DFT results

Within BEEF-vdW, the Au3Ge2(1 0 0) surface (space group P-1) (19.5 Å film) is found to have a near-Fermi-level density of states (DOS, window half-width ≈ 0.2 eV) of 0.342 states/eV per atom.
Within HSE06, the PbSnS2(0 1 0) surface (space group C2/m) (8.2 Å film) (remark: doubtful: the cells may differ in a second way, such as a distortion that only some of them made, so their differences needn't come from the stated change) is found to have an EA of 3.2 eV.
Zr2IrPtCu2Al2 (space group P-4m2) was studied in vdW-DF-C09, where its near-Fermi-level density of states (DOS, window half-width ≈ 0.4 eV) equals 0.496 states/eV per atom.
the PtSeTe(0 1 0) surface (space group C2/m) (9.9 Å film) was studied in HSE06, where its work function equals 5.2 eV.
Within WC, Hf4GaSi (space group I422) is found to have a near-Fermi-level density of states (DOS, window half-width ≈ 0.4 eV) of 0.784 states/eV per atom.
Within r²SCAN, the Li(Zr) defect in cubic perovskite BaZrO3 (1 in 8) is found to have an energy of substitution of 12.1 eV.
the TaMoFe4(10-10) surface (space group P-3m1) (4.0 Å film) was studied in PET-OMat-S (machine-learned potential), where its surface energy σ equals 2.8 J/m2.
The (110) surface of FeBi2F8 (space group C2/m) (11.5 Å film) was studied in PBEsol, where its maximum site-projected spin moment equals 3.432 μ_B.
Within MACE-MPA-0 (machine-learned potential), the (110) surface of ThRhSb (space group F-43m) (7.0 Å film) is found to have a surface energy σ of 1.1 J/m2.
Within r²SCAN, Sr3YZn4 (space group P4/mmm) is found to have an a-axis lattice constant of 3.793 Å and a c-axis length of 15.21 Å.
The (11-20) surface of Zr2Ni3CuGa2 (space group P3m1) (10.2 Å film) was studied in HSE06, where its near-Fermi-level density of states (DOS, window half-width ≈ 0.2 eV) equals 0.507 states/eV per atom.
The (10-10) surface of Ca3PdIn3Ge2 (space group P-62m) (6.3 Å film) was studied in HSE06, where its near-Fermi-level density of states (DOS, window half-width ≈ 0.2 eV) equals 0.629 states/eV per atom.
The Al(Ga) defect in CaAg3Ga2 (space group P6/mmm) (1 in 12) was studied in PBEsol, where its near-Fermi-level density of states (DOS, window half-width ≈ 0.4 eV) equals 0.391 states/eV per atom.
Within r²SCAN, the LaPtGa2Al(1 0 0) surface (space group Imm2) (12.8 Å film) is found to have a theoretical band gap Eg of 0.0 eV.
Within HSE06, Cr substituting for Cu (site 1 of 2) in monoclinic Cu2SiS3 (space group Cc) (25% Cr) is found to have a theoretical max. energy gap near EF of 1.402 eV, a theoretical energy gap between occupied and unoccupied states of 1.402 eV, a total spin magnetic moment of the cell of 5 μ_B and a maximum site-projected spin moment of 4.006 μ_B. When undoped Cu2SiS3 (Cc) is measured, the band gap is 2.56 eV (powder).
Within r²SCAN, the Mo5Pt4(1 1 0) surface (space group I4/mmm) (11.8 Å film) is found to have a mean nearest-neighbor separation of 2.666 Å, a film thickness t from the outermost nuclear positions of 9.773 Å and a minimum interatomic distance of 2.617 Å.
Within r²SCAN, Fe substituting for Si in akimotoite (MgSiO3) (space group R-3) (12.5% Fe) (remark: doubtful: the run may have ended in a false, metastable or unconverged electronic or spin state) is found to have a total spin magnetic moment of the cell of 4 μ_B and a maximum site-projected spin moment of 3.364 μ_B.
ZrCoNiIn (space group F-43m) was studied in r²SCAN+rVV10, where its near-Fermi-level density of states (DOS, window half-width ≈ 0.4 eV) equals 0.286 states/eV per atom, its spin polarisation of the electronic states near the Fermi level equals 39.58 % and its maximum site-projected spin moment equals 1.597 μ_B.
A 2D sheet of PtInF6 (space group C2/m) (1 layer) was studied in r²SCAN+rVV10 (remark: doubtful: the average over energy may be far from the value at the Fermi level itself, and can even change the other way), where its near-Fermi-level density of states (DOS, window half-width ≈ 0.2 eV) equals 0.643 states/eV per atom.
Within r²SCAN, the V2Mn3CoSi2(11-20) surface (space group R3m) (7.9 Å film) (remark: doubtful) is found to have a mean nearest-neighbor separation of 2.381 Å, a film thickness t from the outermost nuclear positions of 6.436 Å and a minimum interatomic distance of 2.281 Å.
Within r²SCAN+D3(BJ)-ATM, a neutral Zr-on-Ag antisite in ZrAgZn2 (space group P4/mmm) (32-atom cell) is found to have a near-Fermi-level density of states (DOS, window half-width ≈ 0.4 eV) of 0.539 states/eV per atom.
Within PBEsol+DMFT, Ti3Pt4Si4 (space group C2/m) is found to have a largest persistent d-electron local moment in the paramagnet of 0.359 μ_B and a max. d-shell μ_inst of 1.663 μ_B.
ZrPd3Ge3Si (space group Pm) was studied in r²SCAN, where its near-Fermi-level density of states (DOS, window half-width ≈ 0.4 eV) equals 0.453 states/eV per atom.
Within PBEsol, Sb substituting for Cd (site 2 of 2) in Cd3Hg2S4Se (space group F222) (1 in 9) is found to have a theoretical max. energy gap near EF of 0.568 eV and a theoretical energy gap between occupied and unoccupied states of 0.000 eV.
Within r²SCAN, Hf4Zr3C3N4 (space group Cm) is found to have an a-axis lattice constant of 5.641 Å, a lattice constant b of 3.257 Å and a c-axis length of 18.70 Å.
Ra2YMoO6 (space group Fm-3m) was studied in PBEsol, where its volume per atom equals 15 Å³/atom.
Within PBEsol, the (001) surface of In2HfCl2Br4 (space group C2/m) (11.9 Å film) is found to have an ionization potential of 6.3 eV.
Within PBEsol, the Sr3MnN3(0001) surface (space group P6_3/m) (5.2 Å film) is found to have a mean nearest-neighbor separation of 2.063 Å, a film thickness t from the outermost nuclear positions of 2.657 Å and a minimum interatomic distance of 1.687 Å.
Within PBEsol+DMFT, the W(Zr) defect in ZrTiPd (space group P4/nmm) (1 in 8) is found to have a largest persistent d-electron local moment in the paramagnet of 0.138 μ_B and a max. d-shell μ_inst of 1.661 μ_B.
Within LAK, ScSbO4 (space group P2_1/c) is found to have a volume per atom of 12 Å³/atom.
Within optB88-vdW, SnS (space group Amm2) is found to have a near-Fermi-level density of states (DOS, window half-width ≈ 0.4 eV) of 0.062 states/eV per atom.
The neutral Ge(Te) defect in PdGeTe (space group P2_13) (24-atom cell, from the pure elements) was studied in r²SCAN, where its formation energy equals 1.0 eV.